Relaxed structures from a DFT study of interstitial N in SrBi2Ta2O9 (Cmc21)

They can include metastable forms and reference structures, such as a clean host or a free molecule. Learned potentials proposed many of the starting structures, and made any amorphous part.

A periodic cell (Bi16NO72Sr8Ta16, net moment 1 μB), relaxed in HSE06 with forces of up to 0.50 eV/Å left:
113
Lattice="0 0 -11.1166 0 11.1055 -5.5583 12.5713 -2.7764 0" pbc="T T T"
O 1.607 8.372 -15.459
O 10.444 8.405 -15.525
O 6.325 8.544 -15.193
N 3.9 7.571 -14.286
O 12.541 3.936 -14.179
O 8.635 4.545 -14.115
Ta 10.469 4.191 -14.021
Ta 1.958 6.921 -14.005
Sr 12.557 6.979 -14.014
Bi 5.048 4.021 -13.477
Bi 7.567 6.774 -13.479
Bi 5.119 9.642 -13.528
O 3.894 6.596 -13.381
O 10.513 2.71 -12.754
O 10.467 8.245 -12.761
O 1.739 5.447 -12.676
O 1.647 8.281 -12.655
O 1.653 2.72 -12.64
O 10.896 5.495 -12.647
O 6.254 8.204 -12.402
O 6.266 2.66 -12.338
O 6.352 5.42 -12.344
O 8.622 1.052 -11.382
O 3.889 3.869 -11.424
O 8.656 6.558 -11.365
O 3.911 9.349 -11.407
O 12.558 7.19 -11.315
Ta 2.082 9.711 -11.251
Sr 12.552 -1.38 -11.205
Ta 10.478 1.397 -11.224
O 12.497 1.563 -11.18
Sr 12.557 4.129 -11.202
Ta 2.05 4.161 -11.247
Ta 10.498 6.94 -11.238
Bi 7.605 -1.135 -10.719
Bi 5.058 1.591 -10.702
Bi 7.568 4.377 -10.704
Bi 5.054 7.166 -10.735
O 10.409 2.868 -9.972
O 10.455 8.403 -9.977
O 2.086 0.045 -9.947
O 10.788 0.04 -9.854
O 1.699 2.799 -9.872
O 2.085 5.596 -9.931
O 10.876 5.605 -9.865
O 1.687 8.358 -9.887
O 6.345 0.189 -9.578
O 6.248 2.958 -9.577
O 6.329 5.714 -9.582
O 6.265 8.509 -9.595
O 12.549 -1.608 -8.553
O 3.922 1.762 -8.554
O 12.547 3.914 -8.553
O 3.914 7.339 -8.554
O 8.624 -0.998 -8.532
Ta 2.085 1.407 -8.468
Sr 12.566 1.389 -8.456
Ta 10.49 4.19 -8.456
O 8.646 4.588 -8.546
Ta 2.09 6.963 -8.464
Sr 0.001 9.74 -8.453
Ta 10.465 -1.366 -8.449
Bi 7.602 6.745 -7.961
Bi 5.051 9.576 -7.964
Bi 7.596 1.25 -7.891
Bi 5.045 3.998 -7.932
O 2.058 -0.054 -7.179
O 10.467 2.705 -7.199
O 2.077 5.514 -7.154
O 10.444 8.261 -7.209
O 10.88 -0.049 -7.076
O 1.677 2.743 -7.092
O 10.884 5.509 -7.084
O 1.651 8.298 -7.107
O 6.345 -0.077 -6.78
O 6.282 2.682 -6.795
O 6.318 5.461 -6.81
O 6.313 8.246 -6.845
O 8.648 1.029 -5.8
O 3.918 3.786 -5.801
O 8.643 6.571 -5.826
O 12.54 7.217 -5.775
O 3.904 9.322 -5.813
Sr 0.002 1.38 -5.67
Ta 10.498 1.391 -5.678
O 12.561 1.645 -5.742
Ta 2.087 4.153 -5.682
Sr 12.556 4.163 -5.693
Ta 10.484 6.95 -5.683
Ta 2.067 9.693 -5.677
Bi 5.13 7.209 -5.266
Bi 7.578 -1.158 -5.112
Bi 5.036 1.619 -5.135
Bi 7.541 4.392 -5.143
O 2.084 0.044 -4.393
O 10.447 2.85 -4.411
O 2.123 5.586 -4.356
O 10.865 0.048 -4.317
O 1.676 2.811 -4.319
O 10.847 5.612 -4.311
O 6.305 0.154 -4.001
O 6.281 2.933 -4.021
O 6.32 5.743 -4.02
O 12.548 -1.624 -2.995
O 8.642 -0.984 -3.031
O 3.908 1.771 -3.022
Ta 10.486 -1.369 -2.899
Ta 2.077 1.401 -2.897
Sr 12.54 1.381 -2.891
Bi 7.549 1.241 -2.351
O 2.079 -0.059 -1.623
O 10.86 -0.048 -1.524
O 6.303 -0.103 -1.228

A periodic cell (Bi16NO72Sr8Ta16, charge +4, atomic moments summing to 0.8 μB), relaxed in r2SCAN with forces of up to 0.13 eV/Å left:
113
Lattice="0 0 -11.1166 0 11.1055 -5.5583 12.5713 -2.7764 0" pbc="T T T"
O 10.498 8.363 -15.484
O 1.752 8.373 -15.405
O 6.337 8.503 -15.139
O 0.006 6.675 -14.12
Ta 10.437 4.183 -13.991
O 8.587 4.525 -13.985
Ta 1.988 6.941 -14.046
Sr 0.004 9.746 -13.98
O 3.946 7.275 -13.924
Bi 5.097 9.768 -13.71
Bi 7.588 6.814 -13.534
O 10.517 2.724 -12.707
O 2.113 5.479 -12.734
O 10.522 8.248 -12.702
O 1.699 2.708 -12.622
O 10.909 5.504 -12.63
O 1.655 8.238 -12.613
O 6.206 8.246 -12.468
O 6.363 2.749 -12.371
O 6.228 5.497 -12.334
Bi 4.509 7.105 -11.804
O 3.927 9.275 -11.541
O 8.619 1.109 -11.36
O 3.952 3.743 -11.427
O 8.624 6.54 -11.381
O 0.024 4.393 -11.261
Sr 0.004 1.384 -11.2
Ta 10.487 1.381 -11.217
Ta 2.101 4.143 -11.236
Sr 12.547 4.147 -11.215
Ta 10.45 6.905 -11.219
Ta 2.084 9.711 -11.245
O 0.044 9.9 -11.222
Bi 7.503 4.202 -11.07
Bi 7.615 -1.143 -10.723
Bi 4.987 1.677 -10.698
O 2.107 0.074 -9.954
O 2.219 5.616 -9.954
O 10.834 0.025 -9.854
O 10.478 2.839 -9.904
O 10.464 8.365 -9.93
O 1.742 2.823 -9.843
O 10.857 5.549 -9.83
O 1.864 8.339 -9.824
O 6.253 3.091 -9.625
O 6.341 0.2 -9.531
O 5.902 8.172 -9.413
O 5.878 5.944 -9.295
N 5.168 7.068 -9.275
O 8.633 -1 -8.497
O 0.022 1.178 -8.537
O 3.978 1.771 -8.549
O 8.528 4.586 -8.477
O 0.094 6.678 -8.489
Ta 1.98 6.896 -8.454
Sr 0.011 9.702 -8.451
Ta 10.488 -1.378 -8.426
Sr 12.553 1.35 -8.443
Ta 2.092 1.409 -8.445
Ta 10.324 4.196 -8.448
O 4.192 7.146 -8.347
Bi 7.632 1.272 -7.951
Bi 4.985 3.972 -7.848
Bi 4.989 9.737 -7.773
Bi 7.7 6.788 -7.746
O 2.079 -0.078 -7.184
O 10.4 2.7 -7.162
O 2.174 5.426 -7.183
O 10.461 8.242 -7.164
O 10.899 -0.052 -7.062
O 1.709 2.72 -7.051
O 10.882 5.478 -7.087
O 1.852 8.244 -7.055
O 6.335 -0.069 -6.81
O 6.329 2.673 -6.752
O 6.297 5.491 -6.678
O 6.348 8.302 -6.738
O 8.639 0.845 -5.756
O 8.651 6.566 -5.775
O 0.02 9.914 -5.764
Sr 0.003 1.347 -5.653
Ta 10.534 1.382 -5.661
O 12.547 1.647 -5.731
O 3.966 3.729 -5.696
Ta 2.115 4.131 -5.66
Sr 12.568 4.168 -5.667
Ta 10.546 6.929 -5.659
O 4.017 9.45 -5.708
Ta 2.138 9.724 -5.667
Bi 7.613 -1.084 -5.267
Bi 5.007 1.518 -5.181
Bi 5.123 7.121 -5.211
Bi 7.543 4.306 -5.142
O 2.195 0.063 -4.407
O 10.398 2.82 -4.365
O 2.13 5.616 -4.407
O 10.897 0.023 -4.288
O 1.685 2.81 -4.285
O 10.859 5.564 -4.288
O 6.267 0.007 -3.987
O 6.304 2.812 -4
O 6.31 5.674 -3.969
O 8.628 -1.003 -3.008
O 0.036 1.113 -2.952
O 3.971 1.795 -2.986
Ta 10.477 -1.381 -2.894
Ta 2.081 1.393 -2.895
Sr 12.563 1.372 -2.858
Bi 4.953 3.893 -2.516
Bi 7.61 1.192 -2.44
O 2.159 -0.105 -1.634
O 10.868 -0.05 -1.5
O 6.308 -0.013 -1.182
